Simulation summary

- Nb2AlC (space group P63/mmc, no. 194), on the lattice of Zr2AlC: DFT-r2SCAN electronic density of states near the Fermi level (within about 0.2 eV) 0.476 states/eV per atom
- ordered Hf0.5Ti0.5SeTe (space group P3m1, no. 156): PBE+D3(BJ) formation energy -0.98 eV per atom
- In2B2PAs3 (space group Pmm2, no. 25): DFT-PBEsol calculated VBM–CBM gap 0.00 eV
- hcp hafnium (space group P63/mmc, no. 194): DFT-r2SCAN electronic density of states near the Fermi level (within about 0.2 eV) 0.667 states/eV per atom, mean magnitude of the group velocity on the Fermi surface 4.552 10⁵ m/s
- Pb6SSe3Te2 (space group Pm, no. 6): DFT-PBEsol (remark: doubtful) average electron effective mass 0.12 mₑ
- GeBi2Sb2Te7 (space group P-3m1, no. 164), +3% biaxial strain in the (0001) plane, other dimensions held: rev-vdW-DF2 (remark: doubtful) total energy per atom referenced to zero strain 15.25 meV per atom
- InSc3O6 (space group Pm): SevenNet-0 (machine-learned potential) B0 151 GPa
- Ti5NbC3N3 (space group Cm, no. 8), -1.6% uniaxial strain along [100]: DFT-r2SCAN electronic density of states near the Fermi level (within about 0.4 eV) 0.320 states/eV per atom, total energy per atom referenced to zero strain 3.994 meV per atom, uniaxial stress (+ tensile, − compressive) -7.641 GPa
- SrZn2Sb2 (space group P-3m1), at 4 GPa: DFT-PBEsol average volume per atom 24.5 Å^3/atom [expt.: SrZn2Sb2 (P-3m1) at ambient pressure: volume = 27.06 Å³/atom (diffraction)]
- Zr5SiN8 (space group R-3m): DFT-PBEsol density 5.632 g/cm3, average nearest-neighbor distance ⟨dNN⟩ 2.039 Å, a-axis length 6.385 Å, c-axis length 14.94 Å, mean first-shell distance ⟨R⟩ for the Zr site 2.153 Å
- PbNb2O6 (lead metaniobate) (space group R3, no. 146), +0.5% biaxial strain in the (0001) plane: DFT-PBEsol perpendicular strain ε⊥ along the (0001) normal -0.066 %
- ordered ZrGe0.5Si0.5S4 (space group Pmmm, no. 47): DFT-PBEsol formation energy -0.81 eV per atom
- In2AlAs2Sb (space group P3m1, no. 156), at 6 GPa: DFT-PBEsol (remark: without LO-TO splitting) highest phonon wavenumber at q = 0 (without LO–TO splitting) 370 cm-1
- VCoSi (space group F-43m, no. 216), -1% biaxial strain in the (001) plane: WC calculated VBM–CBM gap 0.49 eV
- NaScO2 (space group I41/amd, no. 141): MACE-MPA-0+D3(BJ) (machine-learned potential) formation energy -3.03 eV per atom
- KLiAgI3 (space group Pmm2, no. 25): PET-MAD-S 1.6 (machine-learned potential) formation energy -1.24 eV per atom
- InGa2Al3As6 (space group Cm, no. 8), -0.5% biaxial strain in the (001) plane: PET-OMat-S+D3(BJ) (machine-learned potential) average volume per atom 23.6 Å^3/atom
- cubic strontium nickel molybdate, -2% biaxial strain in the (001) plane: DFT-PBEsol largest single-site spin moment (m_max) 1.545 μB, total energy per atom referenced to zero strain 9.371 meV per atom, mean in-plane stress (negative in compression) -6.348 GPa [expt.: unstrained Sr2NiMoO6 (I4/m): ordered moment = 1.92 μB (for Ni, 2 K, neutron powder diffraction)]
- AlB2-type yttrium diboride (space group P6/mmm, no. 191), +1% biaxial strain in the (0001) plane: DFT-PBE (remark: without LO-TO splitting) highest phonon wavenumber at q = 0 (without LO–TO splitting) 583 cm-1
- Na6PBi (space group P-6m2, no. 187): SevenNet-0 (machine-learned potential) (remark: without LO-TO splitting) highest phonon wavenumber at q = 0 (without LO–TO splitting) 189 cm-1
- ordered In0.25Ga0.75S (space group P3m1, no. 156), on the lattice of InGa3Se4: HSE06@PBE calculated VBM–CBM gap 1.49 eV
- Ru4Pt (space group P-3m1, no. 164), -3% biaxial strain in the (0001) plane: DFT-PBE average volume per atom 13.6 Å^3/atom
- L12 Ni3Ge (space group Pm-3m): DFT-PBEsol density 9.446 g/cm3, average nearest-neighbor distance ⟨dNN⟩ 2.491 Å, a-axis length 3.523 Å, mean Ge-site bond distance (CN = 12) 2.491 Å [expt.: a = 3.57 Å (ordered Cu3Au type)]
- Fe2Co5Pt3 (space group P3m1): SevenNet-0 (machine-learned potential) formation energy 0.11 eV per atom
- TaNb5N6 (space group P-6m2, no. 187): MACE-MPA-0 (machine-learned potential) average volume per atom 10.9 Å^3/atom
- Pb3SeTe2 (space group C2/m, no. 12): HSEsol calculated VBM–CBM gap 0.98 eV
- wurtzite indium(III) nitride (space group P63mc, no. 186): SevenNet-l3i5 (machine-learned potential) second-order elastic constant C44 45.47 GPa, Poisson's ratio (Voigt–Reuss–Hill average) 0.324, Vickers hardness (empirical model) 7.626 GPa, longitudinal sound velocity vl (polycrystalline) 5.403 km s⁻¹, transverse sound velocity vt of the polycrystalline aggregate 2.758 km s⁻¹, Debye characteristic temperature from elastic data 364.3 K [expt.: nanoindentation hardness = 8.8 GPa (295 K, nanoindentation on the basal faces), Debye temperature = 660 K (298 K); InN (P63mc): C44 = 55 GPa (film, grazing-incidence inelastic x-ray scattering)]
- B2 ruthenium aluminide, +2.4% biaxial strain in the (001) plane, other dimensions held: revTPSS (remark: without LO-TO splitting) highest phonon wavenumber at q = 0 (without LO–TO splitting) 300 cm-1
- ordered In0.5Al0.5N (space group R-3m, no. 166): DFT-PBE a-axis length 3.103 Å, c-axis length 15.42 Å, density 6.579 g/cm3, average nearest-neighbor distance ⟨dNN⟩ 2.158 Å
- MgGeSn2N4 (space group C2, no. 5), +4.5% shear strain between [001] and [010]: DFT-PBE (remark: doubtful) smallest first-neighbour distance of germanium 1.901 Å, maximum distance from Ge to its first-shell neighbors 2.251 Å
- C14 Laves phase NbFe2, +1% biaxial strain in the (0001) plane: MEAM (force field) total energy per atom referenced to zero strain 2.140 meV per atom, mean in-plane stress (negative in compression) 2.468 GPa
- ScInO3 (space group R3c), +2.4% biaxial strain in the (0001) plane, other dimensions held: DFT-PBEsol average nearest-neighbor distance ⟨dNN⟩ 2.113 Å, smallest first-neighbour distance of scandium 2.100 Å, maximum distance from Sc to its first-shell neighbors 2.218 Å